Calculated properties

At the DFT-PBEsol level, an In-for-Si substitution (In_Si) (site 2 of 2) in orthorhombic PtNiSi2 [No. 31] (with 25% indium) (remark: doubtful) shows a lattice constant a of 3.601 Å, a lattice constant b of 5.183 Å, a lattice constant c of 6.356 Å, a mean distance from the doped site to its 8 nearest neighbours of 2.790 Å and a change in volume per atom of 10.09 %.
At the PBE+D3(BJ) level, monoclinic BiSbSeTe2 [No. 12] shows a lattice constant a of 19.84 Å, a lattice constant b of 4.243 Å, a lattice constant c of 7.357 Å, a density of 7.188 g/cm³, a mean distance to the nearest neighbour of 2.997 Å and a β of the conventional cell of 97.09 °.
According to DFT-PBE, a Sn-for-Al substitution (Sn_Al) (site 2 of 2) in trigonal ScGa3Al2N6 [No. 156] (with 25% tin) has a lattice constant a of 3.257 Å, a lattice constant c of 16.14 Å, a mean distance from the doped site to its 4 nearest neighbours of 2.207 Å and a change in volume per atom of 4.195 %.
At the DFT-r2SCAN level, a Ga-for-Ge substitution (Ga_Ge) in melilite-type Ba2ZnGe2O7 (on 1 of 4 sublattice sites) shows a lattice constant a of 8.418 Å, a lattice constant c of 5.538 Å, a mean distance from the doped site to its 4 nearest neighbours of 1.848 Å and a change in volume per atom of 0.469 %.
According to DFT-PBEsol, TiWN [P3m1] has a lattice constant a of 2.980 Å and a lattice constant c of 4.657 Å.
According to DFT-r2SCAN, triclinic Ti6CN5 [No. 2] has a lattice constant a of 3.003 Å, a lattice constant b of 5.205 Å and a lattice constant c of 7.944 Å.
At the DFT-PBEsol level, a Sb-for-P substitution (Sb_P) (site 3 of 4) in monoclinic GaAlAsP [No. 6] (on 1 of 12 sublattice sites) shows a lattice constant a of 6.482 Å, a lattice constant b of 11.83 Å, a lattice constant c of 6.819 Å, a mean distance from the doped site to its 4 nearest neighbours of 2.589 Å and a change in volume per atom of 1.464 %.
According to DFT-r2SCAN, InGaSb2 [R3m] has a lattice constant a of 4.486 Å and a lattice constant c of 44.10 Å.
According to DFT-PBE, cubic BP has a lattice constant a of 4.547 Å, a density of 2.953 g/cm³, a mean distance to the nearest neighbour of 1.969 Å and a mean distance from B to its 4 nearest neighbours of 1.969 Å. When it is measured, a = 4.538 Å (zincblende, 298 K) and the density is 2.9 g/cm³ (cubic, 298 K).
At the DFT-PBE level, NbMnN [I41md] shows a lattice constant a of 4.215 Å, a lattice constant c of 7.892 Å, a density of 7.667 g/cm³, a mean distance to the nearest neighbour of 2.079 Å and a shortest distance between two atoms of 2.062 Å.
According to DFT-PBEsol, AgAuCuSn [P3m1] has a lattice constant a of 4.171 Å, a lattice constant c of 5.068 Å, a density of 10.59 g/cm³, a mean distance to the nearest neighbour of 2.572 Å and a shortest distance between two atoms of 2.514 Å.
According to DFT-PBEsol, a Cd-for-In substitution (Cd_In) (site 2 of 2) in bixbyite In2O3 (on 1 of 16 sublattice sites) has a lattice constant a of 10.19 Å, a mean distance from the doped site to its 6 nearest neighbours of 2.259 Å and a change in volume per atom of 0.485 %.
According to DFT-r2SCAN, cubic KCdF3 [Pm-3m] has a lattice constant a of 4.399 Å, a density of 4.068 g/cm³, a mean distance to the nearest neighbour of 2.382 Å and a mean distance from Cd to its 6 nearest neighbours of 2.199 Å.
At the DFT-PBE level, orthorhombic LiMgVO4 [No. 63] shows a lattice constant a of 5.686 Å, a lattice constant b of 8.660 Å and a lattice constant c of 6.282 Å. In the lab, it shows a = 5.628, b = 8.612, c = 6.238 Å (293 K, diffraction, on the paper's own axes).
According to PBE+D3(BJ), Fe2SSe [P4mm] (remark: doubtful) has a lattice constant a of 3.609 Å, a lattice constant c of 5.078 Å, a density of 5.592 g/cm³, a mean distance to the nearest neighbour of 2.186 Å and a mean spacing of the layers of 5.078 Å.
At the DFT-PBE level, a Sn-for-Al substitution (Sn_Al) (site 1 of 2) in rhombohedral Al4Hf3C6 [No. 166] (with 25% tin) shows a lattice constant a of 3.358 Å, a lattice constant c of 50.25 Å, a mean distance from the doped site to its 4 nearest neighbours of 2.207 Å and a change in volume per atom of 4.730 %.
At the DFT-PBEsol level, trigonal In3PAs2 [No. 156] shows a lattice constant a of 4.254 Å, a lattice constant c of 10.43 Å, a density of 5.337 g/cm³, a mean distance to the nearest neighbour of 2.589 Å and a shortest distance between two atoms of 2.548 Å.
According to DFT-PBE, GeSi2 [P3m1] has a lattice constant a of 3.930 Å and a lattice constant c of 9.597 Å.
At the DFT-PBE level, rock-salt ZnO (remark: doubtful) shows a lattice constant a of 4.329 Å. Experiment gives it a = 4.275 Å (rocksalt, high-pressure phase, X-ray diffraction).
According to PBE+D3(BJ), trigonal TaW2SnSe3S5 [No. 156] has a lattice constant a of 3.315 Å and a lattice constant c of 24.95 Å.
According to DFT-PBEsol, monoclinic Ge3Si3N8 [No. 5] has a lattice constant a of 9.365 Å, a lattice constant b of 6.638 Å and a lattice constant c of 6.576 Å.
According to DFT-r2SCAN, a S-for-P substitution (S_P) in trigonal CaCd2P2 [No. 164] (on 1 of 12 sublattice sites) has a lattice constant a of 4.321 Å, a lattice constant c of 6.994 Å, a mean distance from the doped site to its 7 nearest neighbours of 2.894 Å and a change in volume per atom of 0.623 %.
According to DFT-PBEsol, tetragonal NbAs [No. 109] has a lattice constant a of 3.441 Å, a lattice constant c of 11.59 Å, a density of 8.125 g/cm³, a mean distance to the nearest neighbour of 2.603 Å and a mean distance from As to its 6 nearest neighbours of 2.607 Å. In the lab, it shows a = 3.453, c = 11.672 Å and a density of 7.93 g/cm³ (tetragonal).
According to DFT-r2SCAN, rhombohedral GaAl3As3Sb [No. 160] has a lattice constant a of 8.207 Å and a lattice constant c of 10.04 Å.